Relaxed structures from a DFT study of Li on Zr's site in Pb2ZrTiO6 (R3m)

They can include metastable forms and reference structures, such as a clean host or a free molecule. Learned potentials proposed many of the starting structures, and made any amorphous part.

A periodic cell (1 Li, 36 O, 12 Pb, 6 Ti and 5 Zr atoms, charge +3), relaxed in DD-RSH-CAM with forces of up to 0.13 eV/Å left:
60
Lattice="5.7339 -6.621 -4.7477 -2.867 8.2762 -4.7477 5.7339 6.621 4.7477" pbc="T T T"
O 3.906 2.572 -7.612
Ti 2.88 1.774 -6.277
O 4.701 5.251 -5.561
O 5.573 -1.523 -5.416
O 1.554 5.922 -5.377
O 4.52 1.31 -5.311
O 2.675 3.355 -5.305
O 7.333 6.042 -5.238
Pb 0.076 3.202 -4.747
Pb 5.538 3.274 -4.725
Zr 8.672 5.05 -3.879
Zr 2.771 5.057 -3.891
Zr 5.7 -0.088 -3.85
O 7.028 3.989 -3.211
O 4.344 3.979 -3.054
O 4.021 -0.846 -2.96
O 5.835 1.714 -2.973
O 3.81 9.385 -3.048
O 7.118 -1.167 -2.941
O 1.305 4.251 -2.882
O 2.841 6.888 -2.948
O 8.676 6.641 -2.657
O 6.983 8.905 -2.729
Pb 8.485 1.92 -2.633
O 1.193 10.939 -2.595
Pb 5.874 -3.455 -2.506
Pb -0.015 6.697 -2.385
Pb 6.009 6.659 -2.431
Pb 2.82 1.767 -2.261
Pb 3.364 11.452 -2.262
O 0.889 9.769 -1.982
Ti 2.992 -1.63 -1.493
Ti -0.088 3.331 -1.473
Ti 5.695 3.323 -1.547
Ti 2.971 8.187 -1.471
Ti 8.785 -1.605 -1.406
O 4.408 2.432 -0.702
O 7.197 2.506 -0.725
O 5.729 4.942 -0.682
O 2.693 -0.069 -0.634
O 1.348 2.66 -0.569
O 1.571 7.401 -0.568
O 4.345 7.446 -0.606
O 3.123 9.952 -0.621
O 8.339 -0.122 -0.471
O 10.054 2.458 -0.451
O 4.401 12.337 -0.504
O 7.208 7.304 -0.434
Pb 5.75 0.309 -0.239
Pb 0.302 0.141 -0.127
Pb 2.755 4.969 -0.087
Pb 8.414 4.97 -0.077
Li 2.679 1.562 0.817
Zr 8.656 1.594 0.78
Zr 5.662 6.564 0.894
O 4.039 5.598 1.806
O 8.391 3.257 1.944
O 6.884 5.29 1.901
O 5.743 8.282 1.943
O 4.253 10.558 1.939

A periodic cell (1 Li, 36 O, 12 Pb, 6 Ti and 5 Zr atoms, charge +2, net moment 1 μB), relaxed in DD-RSH-CAM with forces of up to 0.13 eV/Å left:
60
Lattice="5.7339 -6.621 -4.7477 -2.867 8.2762 -4.7477 5.7339 6.621 4.7477" pbc="T T T"
O 3.91 2.509 -7.635
Ti 2.915 1.769 -6.28
O 5.567 -1.568 -5.382
O 1.536 5.853 -5.405
O 4.515 1.292 -5.267
O 2.704 3.333 -5.295
O 4.529 5.397 -5.335
O 7.25 5.893 -5.346
Pb 2.939 -1.677 -4.772
Pb 0.095 3.289 -4.781
Pb 5.42 3.27 -4.531
Zr 8.63 4.959 -4.005
Zr 5.83 -0.076 -3.865
Zr 2.783 5.093 -3.912
O 6.936 4.061 -3.155
O 2.695 6.88 -2.979
O 3.98 9.172 -2.986
O 7.239 -1.189 -2.908
O 4.213 -0.839 -2.928
O 5.808 1.737 -2.947
O 4.241 3.976 -2.901
O 1.219 4.286 -2.92
O 8.566 6.629 -2.824
O 7.044 8.93 -2.77
O 0.312 11.001 -2.594
Pb 5.806 -3.389 -2.473
Pb 8.712 1.89 -2.539
Pb 6.111 6.638 -2.475
Pb 0.083 6.6 -2.409
Pb 2.91 1.692 -2.252
O 0.496 9.958 -1.919
Ti 2.93 -1.602 -1.495
Ti -0.008 3.302 -1.503
Ti 8.705 -1.609 -1.44
Ti 5.761 3.295 -1.447
Ti 3.059 8.195 -1.439
O 7.232 2.478 -0.67
O 2.806 -0.068 -0.568
O 4.475 2.384 -0.599
O 1.379 2.612 -0.628
O 5.776 4.907 -0.566
O 1.583 7.296 -0.593
O 4.358 7.374 -0.567
O 2.913 9.815 -0.6
O 4.399 12.34 -0.56
O 8.448 -0.118 -0.515
O 10.057 2.422 -0.545
O 7.224 7.359 -0.514
Pb 5.774 0.206 -0.188
Pb 2.967 5.069 -0.105
Pb 0.173 0.026 -0.026
Li 2.521 1.547 0.605
Zr 8.618 1.619 0.846
Zr 5.829 6.606 0.883
O 8.556 3.361 1.817
O 4.168 5.595 1.807
O 7.217 5.646 1.922
O 5.748 8.365 1.869
O 4.207 10.561 1.885
Pb 6.039 3.384 2.218

A periodic cell (36 O, 12 Pb, 6 Ti and 6 Zr atoms), relaxed in DD-RSH-CAM with forces of up to 0.17 eV/Å left:
60
Lattice="5.7339 -6.621 -4.7477 -2.867 8.2762 -4.7477 5.7339 6.621 4.7477" pbc="T T T"
O 4.248 2.434 -7.638
Pb 2.949 4.923 -7.144
Ti 2.822 1.635 -6.22
O 5.719 -1.672 -5.316
O 4.295 0.825 -5.335
O 2.886 3.311 -5.335
O 1.426 5.808 -5.315
O 4.323 5.791 -5.33
O 7.163 5.794 -5.324
Pb 5.7 3.319 -4.72
Pb -2.825 8.3 -4.726
Pb 2.91 8.263 -4.721
Zr 2.82 4.94 -3.866
Zr 5.72 0.001 -3.849
Zr 8.58 4.975 -3.847
O 4.188 -0.873 -2.877
O 7.235 -0.876 -2.879
O 5.71 1.757 -2.88
O 1.344 4.055 -2.863
O 4.387 4.12 -2.892
O 7.084 4.075 -2.88
O 2.941 6.699 -2.887
O 8.648 6.724 -2.872
O 1.523 9.013 -2.879
O 4.232 9.05 -2.882
O 7.28 9.064 -2.872
Pb 2.836 1.648 -2.381
Pb 8.622 1.65 -2.381
Pb 5.553 6.557 -2.424
Pb -0.084 6.686 -2.39
Ti 2.898 -1.67 -1.489
Ti 8.61 -1.665 -1.485
Ti -0.015 3.334 -1.486
Ti 5.739 3.291 -1.484
Ti 2.83 8.296 -1.481
O 2.849 -0.011 -0.592
O 8.594 -0.01 -0.58
O 1.409 2.47 -0.58
O 4.3 2.483 -0.586
O 7.147 2.489 -0.568
O 10.029 2.48 -0.582
O 5.709 4.953 -0.592
O 1.439 7.449 -0.577
O 4.285 7.448 -0.588
O 2.892 9.914 -0.568
O 4.309 12.406 -0.583
O 7.193 7.46 -0.545
Pb 2.837 4.969 0.026
Pb 8.587 4.964 0.021
Pb 5.669 9.9 0.018
Zr 8.621 1.642 0.898
Zr 2.896 1.655 0.88
Zr 5.717 6.61 0.871
O 2.832 3.405 1.861
O 8.585 3.403 1.87
O 4.202 5.729 1.863
O 7.213 5.712 1.861
O 5.696 8.36 1.856
O 4.377 10.707 1.871
Pb 5.811 3.377 2.362

A periodic cell (1 Li, 36 O, 12 Pb, 6 Ti and 5 Zr atoms, net moment 1 μB), relaxed in HSE06 with forces of up to 0.11 eV/Å left:
60
Lattice="5.7339 -6.621 -4.7477 -2.867 8.2762 -4.7477 5.7339 6.621 4.7477" pbc="T T T"
O 1.706 2.549 -7.677
O 3.038 0.218 -7.624
O 4.412 2.483 -7.577
O 4.95 3.667 -7.432
Ti 2.791 1.652 -6.193
O 5.72 -1.63 -5.352
O 7.146 5.689 -5.423
O 4.395 5.776 -5.371
O 4.364 0.87 -5.326
O 2.924 3.305 -5.332
O 1.489 5.834 -5.33
Pb 2.864 -1.624 -4.773
Pb 5.754 3.435 -4.758
Zr 5.759 0.059 -3.882
Zr 2.865 4.918 -3.946
Zr 8.594 5.156 -3.911
O 7.298 -1.05 -2.919
O 4.275 -0.889 -2.895
O 1.35 4.103 -2.894
O 4.442 4.128 -2.885
O 7.206 4.09 -2.89
O 3.026 6.651 -2.918
O 5.836 1.743 -2.85
O 1.67 8.972 -2.839
O 4.385 9.001 -2.773
Pb 5.646 -3.127 -2.487
Pb 8.59 2.04 -2.535
Pb 5.479 6.62 -2.493
Pb -0.012 6.701 -2.428
Pb 2.911 1.739 -2.249
Ti 2.842 8.384 -1.561
Ti 2.878 -1.606 -1.502
Ti 8.603 -1.473 -1.453
Ti 5.756 3.319 -1.45
Ti 0.02 3.382 -1.527
O 1.319 2.448 -0.657
O 2.954 -0.035 -0.618
O 4.407 2.498 -0.575
O 10.053 2.495 -0.598
O 5.815 4.96 -0.575
O 1.53 7.327 -0.562
O 4.29 7.276 -0.569
O 4.336 12.39 -0.611
O 8.686 -0.001 -0.518
O 7.233 2.52 -0.538
O 7.192 7.476 -0.528
O 2.956 9.881 -0.513
Pb 0.12 0.388 -0.178
Pb 2.851 5.223 -0.208
Pb 5.608 0.026 -0.009
Pb 5.624 9.952 -0.024
Li 3.259 1.483 0.656
Zr 8.644 1.681 0.884
Zr 5.713 6.608 0.859
O 8.662 3.42 1.85
O 4.231 5.493 1.821
O 5.632 8.343 1.831
O 4.34 10.733 1.819
O 7.233 5.703 1.886
Pb 5.785 3.432 2.278

A periodic cell (1 Li, 36 O, 12 Pb, 6 Ti and 5 Zr atoms, charge -2, net moment 1 μB), relaxed in HSE06 with forces of up to 0.17 eV/Å left:
60
Lattice="5.7339 -6.621 -4.7477 -2.867 8.2762 -4.7477 5.7339 6.621 4.7477" pbc="T T T"
O 3.007 0.177 -7.702
O 4.337 2.478 -7.509
Ti 2.855 1.651 -6.195
O 4.289 0.829 -5.315
O 2.879 3.307 -5.311
O 4.321 5.792 -5.28
O 7.165 5.772 -5.34
O 5.67 -1.716 -5.234
O 1.36 5.803 -5.243
Pb 5.719 3.341 -4.717
Zr 5.703 -0.024 -3.866
Zr 2.783 4.936 -3.885
Zr 8.592 5.044 -3.902
Li 0.185 10.026 -3.433
O 7.382 9.108 -2.96
O 7.197 -0.844 -2.853
O 5.722 1.765 -2.9
O 4.393 4.135 -2.916
O 7.113 4.111 -2.91
O 2.97 6.669 -2.873
O 4.272 9.06 -2.914
O 4.134 -0.826 -2.842
O 1.36 4.014 -2.814
O 1.572 8.932 -2.819
Pb 6.139 -3.437 -2.519
Pb 8.575 1.612 -2.454
Pb 5.472 6.55 -2.493
Pb 0 7.07 -2.541
Pb 2.829 1.641 -2.168
Ti 2.91 -1.773 -1.547
Ti 8.611 -1.677 -1.484
Ti 5.72 3.288 -1.499
Ti -0.108 3.422 -1.542
Ti 2.802 8.294 -1.471
O 9.912 2.54 -0.663
O 4.285 12.277 -0.668
O 2.613 -0.149 -0.586
O 8.586 0.023 -0.621
O 1.189 2.37 -0.571
O 4.313 2.518 -0.606
O 7.121 2.483 -0.567
O 5.692 4.971 -0.63
O 4.322 7.449 -0.625
O 7.194 7.453 -0.588
O 1.427 7.452 -0.537
O 2.906 9.896 -0.546
Pb 8.553 4.958 -0.016
Pb 5.628 9.863 -0.029
Pb 5.666 0.13 0.07
Pb 0.475 0.315 0.133
Pb 2.873 4.74 0.06
Zr 8.673 1.618 0.819
Zr 5.695 6.605 0.832
O 8.584 3.395 1.812
O 7.149 5.63 1.802
O 4.186 5.71 1.823
O 5.613 8.346 1.805
O 4.382 10.729 1.817
O 2.752 3.475 1.931
Pb 5.783 3.343 2.295

A periodic cell (1 Li, 36 O, 12 Pb, 6 Ti and 5 Zr atoms, charge +1, net moment 2 μB), relaxed in HSE06 with forces of up to 0.10 eV/Å left:
60
Lattice="5.7339 -6.621 -4.7477 -2.867 8.2762 -4.7477 5.7339 6.621 4.7477" pbc="T T T"
O 3.002 0.221 -7.653
O 1.706 2.568 -7.671
O 4.43 2.48 -7.577
O 4.927 3.679 -7.399
Ti 2.798 1.651 -6.17
O 5.775 -1.629 -5.369
O 7.128 5.648 -5.427
O 4.375 5.818 -5.366
O 4.316 0.806 -5.317
O 2.939 3.288 -5.299
O 1.453 5.783 -5.343
Pb 2.91 -1.647 -4.787
Pb 5.753 3.414 -4.77
Zr 5.783 0.056 -3.893
Zr 2.88 4.975 -3.932
Zr 8.599 5.126 -3.909
O 7.339 -1.025 -2.941
O 4.32 -0.925 -2.9
O 1.379 4.085 -2.894
O 7.214 4.082 -2.872
O 4.456 4.193 -2.885
O 2.887 6.733 -2.927
O 5.787 1.738 -2.849
O 4.358 8.988 -2.772
O 1.682 9.185 -2.85
Pb 5.607 -3.158 -2.491
Pb 8.616 2.027 -2.519
Pb 5.571 6.592 -2.484
Pb -0.053 6.548 -2.417
Pb 2.938 1.735 -2.328
Ti 2.878 -1.609 -1.516
Ti 8.601 -1.479 -1.46
Ti 0.052 3.331 -1.518
Ti 5.763 3.325 -1.452
Ti 2.948 8.31 -1.459
O 3.023 -0.039 -0.625
O 1.353 2.426 -0.647
O 4.37 2.547 -0.602
O 10.044 2.53 -0.596
O 5.825 4.973 -0.574
O 4.256 7.253 -0.563
O 1.493 7.426 -0.614
O 7.147 7.485 -0.556
O 4.298 12.419 -0.644
O 8.73 -0.006 -0.525
O 7.205 2.483 -0.534
O 2.998 9.85 -0.49
Pb 2.889 5.101 -0.185
Pb 5.563 0.039 -0.086
Pb 0.096 0.309 -0.125
Pb 5.697 9.977 -0.024
Li 3.051 1.595 0.512
Zr 8.62 1.671 0.891
Zr 5.742 6.595 0.878
O 8.641 3.422 1.843
O 4.273 5.431 1.814
O 5.623 8.352 1.829
O 4.384 10.792 1.823
O 7.271 5.742 1.876
Pb 5.765 3.403 2.298

A periodic cell (1 Li, 36 O, 12 Pb, 6 Ti and 5 Zr atoms, charge -1), relaxed in HSE06 with forces of up to 0.14 eV/Å left:
60
Lattice="5.7339 -6.621 -4.7477 -2.867 8.2762 -4.7477 5.7339 6.621 4.7477" pbc="T T T"
O 3.048 0.186 -7.601
O 4.354 2.42 -7.589
O 4.935 3.72 -7.352
Ti 2.767 1.651 -6.203
O 4.392 5.708 -5.364
O 7.109 5.694 -5.388
O 5.696 -1.664 -5.299
O 4.38 0.859 -5.29
O 2.965 3.28 -5.311
O 1.43 5.819 -5.271
Pb 5.632 3.453 -4.943
Pb 2.888 -1.613 -4.76
Zr 5.734 0.049 -3.873
Zr 2.84 4.948 -3.92
Zr 8.549 5.133 -3.896
O 7.254 -1.137 -2.901
O 4.185 -0.861 -2.871
O 4.388 4.042 -2.879
O 1.339 4.075 -2.882
O 5.83 1.669 -2.782
O 7.197 4.076 -2.815
O 3.059 6.591 -2.82
O 1.605 8.869 -2.809
O 4.311 9.006 -2.841
O 7.313 9.1 -2.798
Pb 5.875 -3.223 -2.533
Pb 8.577 2.048 -2.527
Pb 5.471 6.649 -2.487
Pb -0.034 6.91 -2.478
Pb 2.951 1.78 -2.27
Ti 2.941 -1.646 -1.487
Ti 8.619 -1.469 -1.454
Ti 5.75 3.334 -1.481
Ti 0.001 3.407 -1.508
Ti 2.831 8.376 -1.533
O 2.795 -0.056 -0.593
O 4.403 2.43 -0.561
O 1.304 2.459 -0.639
O 9.986 2.549 -0.574
O 5.72 4.951 -0.576
O 4.311 7.338 -0.57
O 4.311 12.365 -0.579
O 8.597 -0.005 -0.518
O 7.16 2.489 -0.501
O 1.555 7.311 -0.496
O 7.223 7.422 -0.481
O 2.937 9.873 -0.501
Pb 0.394 0.322 -0.167
Pb 2.838 5.228 -0.222
Pb 5.685 0.26 -0.013
Pb 5.607 9.981 -0.001
Li 3.184 1.539 0.733
Zr 8.702 1.677 0.894
Zr 5.701 6.628 0.878
O 4.18 5.53 1.83
O 4.313 10.698 1.822
O 8.546 3.41 1.877
O 7.139 5.645 1.901
O 5.609 8.342 1.857
Pb 5.901 3.487 2.256

A periodic cell (1 Li, 36 O, 12 Pb, 6 Ti and 5 Zr atoms, net moment 1 μB), relaxed in DD-RSH-CAM with forces of up to 0.37 eV/Å left:
60
Lattice="5.7339 -6.621 -4.7477 -2.867 8.2762 -4.7477 5.7339 6.621 4.7477" pbc="T T T"
O 1.702 2.556 -7.685
O 3.019 0.217 -7.622
O 4.402 2.451 -7.582
O 4.932 3.617 -7.448
Ti 2.794 1.649 -6.186
O 5.733 -1.624 -5.371
O 7.151 5.711 -5.427
O 4.402 5.785 -5.391
O 4.346 0.851 -5.328
O 2.925 3.297 -5.333
O 1.485 5.82 -5.345
Pb 2.885 -1.624 -4.749
Pb 5.749 3.431 -4.731
Zr 5.764 0.063 -3.876
Zr 2.862 4.919 -3.94
Zr 8.593 5.162 -3.899
O 7.309 -1.009 -2.913
O 4.297 -0.908 -2.904
O 5.833 1.754 -2.872
O 1.345 4.105 -2.908
O 4.443 4.126 -2.898
O 7.2 4.09 -2.901
O 3.028 6.647 -2.92
O 1.699 8.978 -2.842
O 4.395 8.997 -2.777
Pb 5.639 -3.122 -2.461
Pb 8.594 2.054 -2.511
Pb 5.477 6.63 -2.471
Pb -0.017 6.661 -2.394
Pb 2.915 1.728 -2.223
Ti 2.846 8.383 -1.563
Ti 2.869 -1.617 -1.51
Ti 8.605 -1.454 -1.452
Ti 5.756 3.327 -1.451
Ti 0.023 3.374 -1.532
O 1.302 2.434 -0.681
O 2.982 -0.047 -0.632
O 4.424 2.471 -0.6
O 7.235 2.529 -0.55
O 10.053 2.505 -0.609
O 5.785 4.961 -0.58
O 1.536 7.33 -0.573
O 4.279 7.276 -0.571
O 4.327 12.4 -0.619
O 8.694 0.009 -0.508
O 7.183 7.476 -0.544
O 2.958 9.902 -0.546
Pb 2.869 5.265 -0.187
Pb 0.087 0.384 -0.143
Pb 5.59 0.026 -0.005
Pb 5.637 9.944 -0.009
Li 3.253 1.456 0.66
Zr 8.636 1.683 0.888
Zr 5.726 6.606 0.864
O 4.229 5.531 1.833
O 5.628 8.355 1.809
O 4.338 10.738 1.813
O 8.663 3.428 1.852
O 7.257 5.72 1.876
Pb 5.77 3.392 2.325

A periodic cell (1 Li, 36 O, 12 Pb, 6 Ti and 5 Zr atoms, charge +1, net moment 2 μB), relaxed in DD-RSH-CAM with forces of up to 0.12 eV/Å left:
60
Lattice="5.7339 -6.621 -4.7477 -2.867 8.2762 -4.7477 5.7339 6.621 4.7477" pbc="T T T"
O 3.023 0.2 -7.609
O 1.688 2.531 -7.65
O 4.393 2.469 -7.588
O 4.958 3.623 -7.428
Ti 2.788 1.661 -6.178
O 5.735 -1.63 -5.365
O 7.143 5.744 -5.411
O 1.46 5.795 -5.355
O 4.378 5.826 -5.367
O 4.366 0.864 -5.321
O 2.925 3.304 -5.314
Pb 2.89 -1.651 -4.771
Pb -0.029 3.384 -4.753
Pb 5.769 3.424 -4.749
Zr 5.752 0.069 -3.882
Zr 2.873 4.963 -3.938
Zr 8.607 5.166 -3.927
O 7.291 -1.053 -2.92
O 4.264 -0.904 -2.906
O 5.816 1.771 -2.87
O 1.348 4.118 -2.918
O 7.192 4.119 -2.91
O 4.454 4.199 -2.887
O 2.904 6.738 -2.946
O 4.289 9.042 -2.86
O 1.564 8.879 -2.828
Pb 5.649 -3.123 -2.466
Pb 8.606 2.05 -2.508
Pb 5.637 6.473 -2.444
Pb -0.052 6.63 -2.385
Pb 2.927 1.742 -2.263
Ti 2.908 -1.605 -1.513
Ti 5.761 3.303 -1.458
Ti 0.025 3.361 -1.532
Ti 2.955 8.282 -1.456
Ti 8.613 -1.459 -1.444
O 2.898 -0.04 -0.672
O 1.33 2.456 -0.669
O 4.412 2.498 -0.601
O 7.232 2.532 -0.559
O 10.068 2.505 -0.602
O 5.809 4.979 -0.606
O 4.313 7.299 -0.6
O 2.896 9.832 -0.557
O 4.332 12.373 -0.627
O 8.652 0.032 -0.538
O 1.567 7.3 -0.525
O 7.194 7.465 -0.53
Pb 0.137 0.382 -0.165
Pb 2.797 5.159 -0.144
Pb 5.8 0.057 -0.006
Li 3.163 1.463 0.549
Zr 8.661 1.666 0.907
Zr 5.724 6.628 0.868
O 8.651 3.417 1.83
O 4.221 5.533 1.814
O 5.653 8.356 1.835
O 4.349 10.737 1.801
O 7.187 5.648 1.865
Pb 5.857 3.531 2.266

A periodic cell (1 Li, 36 O, 12 Pb, 6 Ti and 5 Zr atoms, charge -1), relaxed in DD-RSH-CAM with forces of up to 0.10 eV/Å left:
60
Lattice="5.7339 -6.621 -4.7477 -2.867 8.2762 -4.7477 5.7339 6.621 4.7477" pbc="T T T"
O 3.022 0.182 -7.577
O 4.347 2.39 -7.598
O 4.935 3.675 -7.385
Ti 2.756 1.645 -6.209
O 4.424 5.693 -5.4
O 7.136 5.732 -5.383
O 5.713 -1.668 -5.29
O 4.393 0.877 -5.293
O 2.998 3.286 -5.315
O 1.437 5.824 -5.284
Pb 5.603 3.461 -4.946
Zr 5.713 0.059 -3.866
Zr 2.814 4.927 -3.917
Zr 8.551 5.144 -3.891
O 7.267 -1.104 -2.895
O 4.176 -0.855 -2.867
O 1.329 4.083 -2.886
O 4.414 4.082 -2.891
O 3.082 6.59 -2.865
O 5.831 1.689 -2.8
O 7.215 4.078 -2.815
O 1.625 8.849 -2.803
O 4.301 9.021 -2.836
O 7.321 9.12 -2.783
Pb 5.917 -3.234 -2.514
Pb 8.531 2.064 -2.52
Pb 5.449 6.575 -2.48
Pb -0.027 6.915 -2.449
Pb 2.92 1.768 -2.217
Ti 2.954 -1.656 -1.494
Ti 5.744 3.323 -1.482
Ti -0.041 3.415 -1.513
Ti 2.861 8.38 -1.533
Ti 8.633 -1.452 -1.448
O 1.261 2.443 -0.676
O 2.784 -0.06 -0.617
O 4.413 2.419 -0.581
O 9.971 2.559 -0.576
O 5.734 4.95 -0.591
O 4.297 7.306 -0.587
O 4.314 12.372 -0.587
O 8.583 -0.006 -0.488
O 7.159 2.49 -0.514
O 1.557 7.295 -0.513
O 7.222 7.445 -0.478
O 2.955 9.856 -0.504
Pb 0.412 0.336 -0.159
Pb 2.794 5.254 -0.203
Pb 5.722 0.23 0.014
Pb 8.586 4.976 0.008
Pb 5.586 9.963 0.014
Li 3.256 1.51 0.778
Zr 8.713 1.67 0.904
Zr 5.689 6.636 0.865
O 4.177 5.559 1.845
O 5.601 8.349 1.82
O 4.32 10.704 1.821
O 8.543 3.42 1.866
O 7.127 5.649 1.887
Pb 5.909 3.531 2.273
